Computed values

Within GGA-PBE, the (10$\bar{1}$0) hexagonal ReTiSi surface (P$\bar{6}$2m) (13.8 Å thick film) is found to have a mean distance to the nearest neighbour of 2.502 Å, a distance between the film's outermost nuclei of 12.01 Å and a shortest distance between two atoms of 2.407 Å. rhombohedral WSTe (R3m) was studied in HSE06@PBE, where its theoretical band gap equals 1.0 eV. The (10-10) surface of FeCo2Si6 (P-3m1) (9.8 Å film) was studied in GGA-PBEsol (remark: doubtful), where its work function equals 4.8 eV. Ta2W3 (Fmmm) was studied in GGA-PBEsol, where its density of states within about 0.2 eV of the Fermi level equals 0.562 states/eV per atom. Within PBE+D3(BJ), a 2D sheet of monoclinic Sn$_4$S$_5$Se$_3$ (Pm) (1 layer thick) is found to have a mean distance to the nearest neighbour of 2.614 Å, a height between the outermost atoms of 3.315 Å, a lattice constant a of 3.728 Å and a lattice constant b of 12.85 Å. Within r²SCAN+rVV10, a 2D sheet of monoclinic MnPS$_3$ (C2/m) (1 layer thick) (remark: not the ground state) is found to have an ionization potential of 5.7 eV. A 2D sheet of 3R-WS$_2$ (4-layer stack) was studied in PBE+D3(BJ), where its theoretical band gap equals 1.0 eV. In the lab, WS2 (R3m) shows an optical gap of 2.0 eV (nanostructure, 1 layer, 295 K, photoluminescence). Within LDA, the (110) surface of LiBi (P4/mmm) (14.2 Å film) (remark: doubtful: it includes the strain energy of another functional's geometry) is found to have a surface energy of 0.5 J/m². A 2D sheet of rhombohedral GaInSe$_2$ (R3m) (1 layer thick) was studied in r²SCAN (remark: doubtful), where its ionization potential equals 6.4 eV. Within MACE-MPA-0 (machine-learned potential), cubic HgMg$_3$Li$_4$ (Im$\bar{3}$m) is found to have an energy of formation of -0.1 eV per atom. Within GGA-PBEsol, a neutral titanium-on-niobium antisite defect (site 1 of 2) in tetragonal Al$_9$Nb$_3$Ti$_4$ (P4/mmm) (relative to the pure elements, supercell of 32 atoms) is found to have a defect formation energy of -0.3 eV. Selenium on the nitrogen site (next to 6 Nb) in trigonal NbZrN$_2$ (P$\bar{3}$m1) (1/16 substitution) was studied in GGA-PBE, where its lattice constant a equals 3.125 Å, its lattice constant c equals 11.24 Å, its mean distance from the doped site to its 6 nearest neighbours equals 2.454 Å and its change in volume per atom equals 4.384 %. Within PW91, the (100) orthorhombic SnVO$_4$ surface (Cmmm) (6.5 Å thick film) is found to have a net moment of 0.2 μB per atom. the (110) zinc-blende BiIn surface (9.5 Å thick film) was studied in LDA, where its surface energy equals 0.4 J/m². Hafnium on the sodium site in tetragonal AlNaGe (P4/nmm) (25% Hf substitution) was studied in GGA-PBE, where its density of states within about 0.4 eV of the Fermi level equals 0.441 states/eV per atom. the (100) cubic GeTe surface (Fm$\bar{3}$m) (6.0 Å thick film) was studied in PBE+rVV10L, where its ionization potential equals 4.0 eV. Zn substituting for Al (next to 8 Al, 3 Mo and 1 Ti) in TiMoAl6 (C2/m) (1 in 18) was studied in MS2 (remark: doubtful: it includes the strain energy of another functional's geometry), where its substitution energy equals 0.2 eV. Within GGA-PBEsol, a neutral native oxygen interstitial in tetragonal GeSiO$_4$ (P$\bar{4}$2$_1$m) (relative to the pure elements, supercell of 24 atoms) is found to have a defect formation energy of 4.1 eV. A neutral W interstitial in ZrWCB (R3m) (28-atom cell, from the pure elements) was studied in GGA-PBE (remark: doubtful), where its defect formation energy equals 7.7 eV. Within LDA, the (11$\bar{2}$0) hexagonal SnTi$_2$ surface (P6$_3$/mmc) (9.4 Å thick film) (remark: doubtful: it includes the strain energy of another functional's geometry) is found to have a surface energy of 1.6 J/m². Within HSE06@PBE, the (001) surface of stishovite (SiO$_2$) (6.7 Å thick film) is found to have an ionization potential of 8.4 eV. In the lab, SiO2 (amorphous) shows an ionisation energy of 9.4 eV. monoclinic Ti$_2$ZrHfO$_8$ (Cm) was studied in HSE06, where its theoretical widest gap near the Fermi level equals 4.331 eV and its theoretical gap between filled and empty levels equals 4.331 eV. The (100) surface of AuCuAl4 (I422) (6.2 Å film) was studied in GGA-PBEsol, where its theoretical band gap equals 0.0 eV. A sheet of SnGeS2Se2 (Pm) (2 layers) was studied in HSE06@PBE (remark: doubtful), where its electron affinity equals 5.8 eV. AlB2-type TaB$_2$ (+0.75% biaxial strain in the (0001) plane) was studied in TPSS, where its density of states within about 0.4 eV of the Fermi level equals 0.327 states/eV per atom. Within PET-OMAD-S (machine-learned potential), the (11$\bar{2}$0) rhombohedral ZnHgCd$_3$Te$_5$ surface (R3m) (4.6 Å thick film) is found to have a surface energy of 0.2 J/m². chalcopyrite AlCuSe$_2$ was studied in GGA-PBE (remark: doubtful), where its static permittivity equals 10. In experiments on it, the static permittivity is 8.28 (in the basal plane, polarised infrared reflectivity). Within r²SCAN, the (11$\bar{2}$0) rhombohedral AlGa$_3$InP$_5$ surface (R3m) (5.9 Å thick film) is found to have an electron affinity of 4.9 eV. Selenium on the chlorine site in cubic AgMoRb$_2$Cl$_6$ (Fm$\bar{3}$m) (1/18 substitution) was studied in GGA-PBEsol, where its substitution energy equals 1.6 eV. Within PET-OMat-S+D3(BJ) (machine-learned potential), a neutral Te interstitial in chalcopyrite CuGaTe2 (I-42d) (32-atom cell, from the pure elements) is found to have a defect formation energy of 2.3 eV. Within GGA-PBEsol, the (100) surface of CdZn2S2Se (I-4m2) (7.9 Å film) is found to have a surface energy of 0.4 J/m². trigonal CoTiGe (P31m) was studied in revTPSS, where its net moment equals 0.1 μB per atom.